First-principles data

LiBe2BO4 [I-42m], neutral O vacancy by HSE -> net moment change per monovacancy (ΔM_vac) 0.00 μ_B
Mg2TlIn5Si2As2P8 [P-421m] by r²SCAN -> K_0 66 GPa
trigonal MoS2Se2W [P3m1] by HSE -> calculated lowest direct bandgap 1.80 eV, calculated electronic band gap E_g with SOC included 1.31 eV; vs measured: MoS2Se2W (alloy, P63/mmc): optical gap 1.74 eV (nanostructure, UV-Vis absorbance)
tetragonal CuGa5Ti2 (112) [P4/mmm] by r²SCAN (remark: on (112), next to Ti) -> r2SCAN H2* dissociation barrier 0.39 eV, DFT-r2SCAN transition-state energy for bond cleavage in H2 -0.09 eV
hexagonal Bi2Hf3N2 [P63/mmc] by r²SCAN -> cell volume per atom 18.8 A^3/atom
hexagonal B4Ga2Ti3 [P-6m2] by GGA-PBEsol -> crystallographic density D_x 5.29 g/cm3, E_hull (compound itself excluded from the hull) 79 meV/atom, D(E_F) 0.42 per eV per atom
tetragonal Na2O4TlV [I-42m] by r²SCAN -> cell volume per atom 15.4 A^3/atom
trigonal Te48Zr25 [P-31m] by r²SCAN -> crystallographic density D_x 6.04 g/cm3, E_hull (compound itself excluded from the hull) 15 meV/atom, crystal binding energy relative to isolated atoms 4.49 eV per atom, D(E_F) 0.31 per eV per atom
trigonal AlZn2 [P-3m1] by GGA-PBEsol -> modulus of rigidity (G) 29 GPa, Young's modulus of elasticity 78 GPa
monoclinic O36SiZr36 [Cm] by GGA-PBEsol -> net magnetization 0.00 μB/atom
orthorhombic HfNi2Ta3 (012) [Fmm2], without spin polarization by r²SCAN -> surface energy 2.74 J m-2
CaIr2Si2 [I4/mmm], (105) surface by r²SCAN -> WF 3.51 eV
orthorhombic Al3SbTe3 [C2221], carriers: holes by HSE06 with spin-orbit coupling where it matters, averaged at 300 K, over all directions -> HSE06 mean hole effective mass m_h* 0.53 mₑ
PbSc2S4 [Cmcm] by r²SCAN -> modulus of rigidity (G) 36 GPa, Young's modulus of elasticity 92 GPa
monoclinic As7Te2Zn12 (110) [C2/m] by GGA-PBEsol -> WF 4.90 eV
NiPdPt2 [P4/mmm] by r²SCAN -> modulus of rigidity (G) 91 GPa, Young's modulus of elasticity 241 GPa
monoclinic B37N35 (110) [Cm] by r²SCAN (remark: may be polar) -> surface energy 4.17 J m-2
monoclinic O12Ta2Y5 [C2/m] by r²SCAN -> cell volume per atom 13.4 A^3/atom
rhombohedral HHgPt4Sn7 [R3m], without spin polarization by r²SCAN -> crystallographic density D_x 10.83 g/cm3, crystal binding energy relative to isolated atoms 4.04 eV per atom, D(E_F) 0.297 per eV per atom
hexagonal N4Si2Ta [P-6m2] by r²SCAN -> formation energy from the elements -1.18 eV per atom
monoclinic Ba9La2S12 [C2/m] by r2SCAN+rVV10 -> cell volume per atom 32.4 A^3/atom
Ga3IO8 [P2] by optB86b-vdW -> net magnetization 0.00 μB/atom
trigonal RuSn4Te2 (0001) [P-3m1] by GGA-PBEsol -> WF 4.64 eV
Zn2AlAsSe2 [Imm2] by r²SCAN -> K_0 67 GPa
triclinic GaO16Sn11Sr4 [P1] by HSE (remark: the magnetic order is undecided) -> net magnetization 0.03 μB/atom
ramsdellite titania (001) by the study of adsorption in HSE06+D4 (starting from r2SCAN's structures) -> E_ads of OH (HSE06+D4) 2.09 eV
hexagonal CsSc12Se15 [P-62m] by r²SCAN -> cell volume per atom 25.5 A^3/atom
hexagonal C3CrTi2 [P63/mmc] by r²SCAN -> formation energy from the elements -0.63 eV per atom
hexagonal ReW3Zr2 (10-11) [P63/mmc] by r²SCAN -> WF 3.54 eV
triclinic As2Cu16Se23Si7 [P1] by r2SCANh -> cell volume per atom 20.8 A^3/atom
Bi3InS6 [R3m] by HSE -> calculated E_gap 1.46 eV
tetragonal O4SbSc [P-421m] by r2SCAN+rVV10 -> modulus of rigidity (G) 102 GPa, Young's modulus of elasticity 262 GPa